First-principles data

We ran the study of a defect (r²SCAN+rVV10, against HSE06's band edges) on Ru on Se's site in delta-GaSe [P63mc] and found that its defect formation energy for a midgap Fermi level, minimized over the allowed atomic chemical potentials is 3.59 eV.

We ran r²SCAN on In2MoO6 [P42/mnm] and found that its E_form is -1.90 eV atom⁻¹.

We ran r²SCAN on Y3AlN2 [P63/mmc] and found that its E_form is -1.36 eV atom⁻¹.

When monoclinic vanadyl selenite [P21/c] is calculated with HSE, the calculated E_gap is 3.80 eV.

We ran r²SCAN+rVV10 on orthorhombic Ca2BiCrO6 [Cmc21] and found that its calculated E_gap is 0.46 eV.

When triclinic CuHg8Zn7O16 [P-1] is calculated with r²SCANh (remark: the magnetic order is undecided), the magnetic moment is 0.03 Bohr magnetons per atom.

When orthorhombic Rh2Pt (210) [Pnma] is calculated with r²SCAN, the E_surf is 2.05 J/m².

When rhombohedral Sc2CS [R-3m] is calculated with r²SCAN, the volume is 15.2 A^3/atom.

We ran r²SCAN on cubic Y3MgN [Pm-3m] and found that its calculated E_gap is 0.00 eV.

When orthorhombic CoIr [Pmma] is calculated with r²SCAN, the mass density is 16.50 g/cm^3, the energy above the lowest-energy combination of other phases is 39 meV atom⁻¹, the cohesive energy per atom is 5.89 eV atom⁻¹ and the total density of states (TDOS) at E_F is 0.94 per eV per atom.

We ran derived from HSE06, and from the study of doping limits (r²SCAN, against HSE06's band edges) on orthorhombic SrAg6O4 [Pnna] and found that its separation of the n-type and p-type Fermi-level pinning energies is 1.64 eV.

When orthorhombic ScNiSn [Pnma] is calculated with r²SCAN, the volume is 18.0 A^3/atom. Measurements on ScNiSn (Pnma) find a volume of 18.03 Å³/atom (diffraction).